Computed values

Compound & Space group & System & Method & Calculated E_gap [eV] & lab value \\
\hline
SiGeCl4 & Pmn21 & +2% biaxial strain in the (100) plane & LDA & 1.82 & - \\
Ti6Cd2Cu & Fmmm & +2.25% uniaxial strain along [010] & r2SCAN-L & 0.00 & - \\
PdZrP & P-62m & - & HISS & 0.00 & - \\
InHCl & I4/mmm & at 6 GPa & r2SCAN & 2.29 & - \\
WYMgCaO6 & Cm & - & vdW-DF-C09 & 0.00 & - \\
AlCoNi & Cmcm & - & HSE06 & 0.00 & - \\
InBiSb2S6 & R3m & - & HSE06+D3(BJ) & 0.97 & - \\
HgCd3Te4 & R3m & +2.25% uniaxial strain along [1-100], other dimensions held & evGW0@r2SCAN & 0.93 & Cd0.75Hg0.25Te (alloy, F-43m): optical gap = 1.03 eV (film, electrodeposited, annealed at 300 C, optical absorption) \\
MgSrOTe & P63mc & - & PBEsol & 2.13 & - \\
2H β-GaSe & - & at 2 GPa & evGW@r2SCAN & 1.98 & GaSe (P63/mmc) at ambient pressure: band gap = 1.92 eV (powder, diffuse reflectance) \\
NbMoRuPt & Pmmm & - & PBEsol & 0.00 & - \\
CBrN & Pmmn & at 6 GPa & LDA & 3.11 & - \\